Calculated properties

r2SCAN+rVV10 gives Ac3Te2Se2 (space group I213) a bulk modulus of 60 GPa.
DFT (r2SCAN) predicts that Ac2SnO (space group Cmcm) has a bulk modulus of 59 GPa.
RPBE gives the LiNi2Sb (1 1 0) surface (space group Fm-3m) (remark: relaxed again to a volume 10% larger than its try's) a DFT (RPBE) adsorption energy for H* of -0.52 eV.
r2SCAN, against HSE06's band edges predicts that O vacancy in Ba4V2O8Te (space group C2/m) has a donor ionization energy of 1.71 eV and a trap depth of the deepest defect level, relative to the nearest band edge of 0.89 eV.
DFT (r2SCAN) predicts that zinc blende BeS (space group F-43m) has a modulus of rigidity (G) of 69 GPa and an elastic modulus of 168 GPa.
DD-r2SCANH with spin-orbit coupling gives LiScHfZrS6 (space group C2) a computed energy band gap of 2.24 eV.
r2SCAN+rVV10 predicts that the NaTaTe2 (10-13) surface (space group P63/mmc) (remark: may be polar) has a surface energy of 0.55 J m-2.
DFT (r2SCAN) gives M-type GdTaO4 a maximum on-site magnetic moment of 6.87 Bohr magnetons, a magnetic polarization J of 0.00 T and an energy by which FM order is favored over the best competing order of -1 meV per magnetic atom. Measurements on it find a saturation moment per atom of 1.147 μB (powder, saturating magnetisation at 2 K and 9 T).
DFT (r2SCAN) gives CeAl2N3 (space group Cmc21) a mean atomic volume of 13.0 Å^3/atom.
DFT (r2SCAN) predicts that the Hf4Zr3SbO16 (-2 1 2) surface (space group P1) has a surface energy of 1.33 J m-2.
DFT (r2SCAN) gives Hf4P2N3 (space group R-3m) a ρ_calc of 10.97 g/cm³, a formation energy ΔEcp relative to the most competing phases of 259 meV per atom, an E_coh per atom of 6.57 eV atom⁻¹ and a DOS at EF of 0.51 per eV per atom.
DFT (r2SCAN) gives the O self-interstitial in K4ZnO3 (space group P-1) an O binding energy (one added atom) of 0.50 eV, a change in cell volume induced by one extra oxygen atom of 14.5 Å³ and a net spin moment change of the simulation cell after inserting one oxygen atom of 0.00 Bohr magnetons.
DFT (r2SCAN) gives CaAl2S4 (space group I422) a modulus of rigidity (G) of 25 GPa and an elastic modulus of 63 GPa.
r2SCAN+rVV10 gives the (130) surface of CsCuSc2Se4 (space group Cmcm) a surface energy of 0.45 J m-2.
vdW-DF-cx predicts that LaRu2Si (space group Cmcm) has a mean atomic volume of 18.6 Å^3/atom.
DFT (r2SCAN) gives the Cs3Lu3HfO8 (0001) surface (space group P63/m) an ionization potential of 1.96 eV.